DFT results

| Formula | Space group | System | Method | Remark | Result | observed |
|---|---|---|---|---|---|---|
| NiCuAl | Imma | - | EAM (force field) | doubtful: it relaxed to a cell whose proportions differ from the given one's by over 8% | G<sub>Hill</sub> 29.24 GPa; Young's modulus (Voigt–Reuss–Hill average) 78.81 GPa; Poisson's ratio from the Hill-averaged bulk and shear moduli 0.348; polycrystalline longitudinal sound velocity 4.553 km/s; transverse sound velocity v<sub>t</sub> of the polycrystalline aggregate 2.201 km/s; Debye characteristic temperature from elastic data 307.9 K | - |
| Zr<sub>2</sub>PdH<sub>2</sub> | I4/mmm | - | SevenNet-0 (machine-learned potential) | - | cell volume per atom 13.1 Å^3/atom | - |
| BaSI | C2/m | - | r2SCANh | - | cell volume per atom 37.1 Å^3/atom | - |
| Ni2AgSn | P63/mmc | - | GGA-PBEsol | - | cell volume per atom 14.9 Å^3/atom | - |
| TiZrZn2 | Fm-3m | - | vdW-DF-cx | doubtful | ⟨v<sub>F</sub>⟩ 2.725 10⁵ m/s | - |
| beta-cristobalite silica | I-42d | - | r²SCAN | - | ρ 2.213 g/cm3; average nearest-neighbor distance 1.613 Å; lattice parameter a 4.962 Å; unit cell dimension c 7.325 Å; mean bond length at the O site for 2-fold coordination 1.613 Å | a = 5.07, c = 7.17 Å (β-cristobalite); SiO2 (hexagonal quartz-like): density = 2.65 g/cm³ |
| SrZn2 | P4/nmm | - | HSE | - | calculated band gap 0.00 eV | - |
| KAg<sub>2</sub>SbSe<sub>4</sub> | I-42m | (100)-plane biaxial strain: +0.5% | GGA-PBEsol | - | cell volume per atom 28.2 Å^3/atom | - |
| copper indium telluride | I-42d | - | r2SCAN+D3(BJ) | - | cell volume per atom 29.8 Å^3/atom | volume = 29.33 Å³/atom (diffraction) |
| MgCdSnS3 | P3m1 | - | GGA-PBEsol | - | cell volume per atom 20.4 Å^3/atom | - |
| AlPSiS | P3m1 | using the AlAsSiS cell parameters | PBEsol0 | - | calculated lowest direct bandgap 3.316 eV | - |
| BaTl<sub>2</sub>Te<sub>4</sub> | Cccm | - | TM | - | formation enthalpy -0.61 eV/atom | - |
| Cd<sub>2</sub>HgS<sub>2</sub>Te | I-4m2 | - | AK13 | - | hole eff. mass (directional harmonic avg.) 0.375 m₀ | - |
| Rb<sub>2</sub>NaInI<sub>2</sub>Cl<sub>2</sub> | P2/m | - | DFT-LDA | - | m<sub>e</sub>* 0.55 m₀ | - |
| gallium vanadate | Cmcm | - | r²SCAN | - | cell volume per atom 11.5 Å^3/atom | - |
| BaPtAl<sub>6</sub> | P4/mmm | - | r²SCAN | - | ρ<sub>ab</sub> (phonon-limited, 300 K) 11.36 micro-ohm cm; c-axis electron-phonon resistivity at 300 K 27.80 micro-ohm cm; e-ph coupling constant 0.273; average distance an electron travels between collisions at 300 K 14.49 nm | - |
| LiAg<sub>3</sub>TiSeS<sub>3</sub> | R3m | - | SevenNet-0+D3(BJ) (machine-learned potential) | - | formation enthalpy -0.64 eV/atom | - |
| Ti3Zn2NiInAl2 | Amm2 | - | SevenNet-l3i5 (machine-learned potential) | - | bulk elastic modulus 119 GPa | - |
| zinc cyanamide | R-3m | - | PET-MAD-S 1.6 (machine-learned potential) | - | lowest optical phonon frequency at Γ (imaginary shown as negative) 162.3 1/cm | - |
| K<sub>2</sub>InH<sub>5</sub> | P4/mmm | - | vdW-DF3-opt1 | - | formation enthalpy -0.10 eV/atom | - |
| InGa<sub>3</sub>BSb<sub>5</sub> | R3m | - | r²SCAN | - | formation enthalpy 0.01 eV/atom | - |
| Ge<sub>2</sub>SSe<sub>3</sub> | P-1 | - | r2SCAN+rVV10 | - | lowest optical phonon frequency at Γ (imaginary shown as negative) 82.18 1/cm | - |
| TaCo2Al | Fm-3m | - | PBEsol+DMFT | - | highest long-lived on-site d-electron moment in the paramagnetic (PM) phase 0.490 Bohr magnetons; maximum equal-time d-shell moment 1.456 Bohr magnetons; mass enhancement m*/m 1.885 | - |
| Au<sub>8</sub>MnCu<sub>3</sub> | C2/m | - | r²SCAN | - | density of states N(E) averaged over approximately E<sub>F</sub> ± 0.4 eV 0.304 states/eV per atom; spin polarization near the Fermi level -7.80 %; highest Γ-point phonon frequency of the simulation cell 218.8 1/cm; highest spin moment of any atom 4.288 Bohr magnetons | - |
| SrAl2Zn2Ga2 | R-3m | on the lattice of SrMg2Zn2Ga2 | HSE | - | calculated band gap 0.00 eV | - |
| Sr<sub>2</sub>PtPd<sub>3</sub> | R-3m | (10-10)-plane biaxial strain: -0.8% | HSE | - | cell volume per atom 20.1 Å^3/atom | - |
| Mg<sub>2</sub>CuGaTe<sub>4</sub> | I-42m | - | DFT-LDA | - | hole eff. mass (directional harmonic avg.) 0.328 m₀ | - |
| Pb<sub>2</sub>GeSi<sub>5</sub> | P3m1 | - | r2SCAN-L | - | formation enthalpy 0.34 eV/atom | - |
| rubidium cadmium chloride | P6<sub>3</sub>/mmc | - | r²SCAN | doubtful | hole eff. mass (directional harmonic avg.) 1.236 m₀ | - |
| ZnMg4Se2Te3 | I-4m2 | - | MACE-MPA-0 (machine-learned potential) | - | cell volume per atom 30.4 Å^3/atom | - |
| LaPtZn2 | R3m | - | MACE-MPA-0 (machine-learned potential) | - | formation enthalpy -0.66 eV/atom | - |
| Nb<sub>4</sub>Li<sub>3</sub> | P6/mmm | - | r²SCAN | - | lowest optical phonon frequency at Γ (imaginary shown as negative) -128.1 1/cm | - |